Simulation summary

r2SCAN+U run on Li4Pb3Ni3Nb2O16 (Cm) finished: volume per atom = 11.6 Å³ per atom
r2SCAN meta-GGA run on Ga2SiN3 (Pnnm) finished: volume per atom = 11.5 Å³ per atom
r2SCAN+U run on ZnCoB2O5 (C2/c) finished: volume per atom = 10.2 Å³ per atom
r2SCAN+U+rVV10 run on CrNbO5 (Pbcm) finished: volume per atom = 11.3 Å³ per atom
r2SCAN meta-GGA run on rock-salt LiI finished: volume per atom = 27.3 Å³ per atom; vs experiment: volume = 27.00 Å³/atom (diffraction)
r2SCAN meta-GGA run on TaMnB2 (Pnma) finished: volume per atom = 9.7 Å³ per atom
r2SCAN+rVV10 run on Zn2Sn2As3P (P2221) finished: volume per atom = 24.3 Å³ per atom
r2SCAN+rVV10 run on TlGaSe2 (Cc) finished: volume per atom = 27.7 Å³ per atom; vs experiment: volume = 27.91 Å³/atom (diffraction)
r2SCAN+rVV10 run on Al5Sb4P (Pna21) finished: volume per atom = 27.1 Å³ per atom
r2SCAN meta-GGA run on P3O7 (Pnma) finished: volume per atom = 12.5 Å³ per atom
r2SCAN+rVV10 run on Ge2Bi5 (Pmna) finished: volume per atom = 32.7 Å³ per atom
r2SCAN meta-GGA run on NaSb5O12 (R3m), without spin polarization finished: volume per atom = 15.3 Å³ per atom
r2SCAN+rVV10 run on Al2HfSe5 (P21/m) finished: volume per atom = 24.0 Å³ per atom
r2SCAN meta-GGA run on Ti3NbGe2 (Pm) finished: volume per atom = 16.4 Å³ per atom
r2SCAN meta-GGA run on Ta5N3 (Cm) finished: volume per atom = 13.0 Å³ per atom
r2SCAN meta-GGA run on K2Ba2SCl4 (P4/nmm) finished: volume per atom = 31.6 Å³ per atom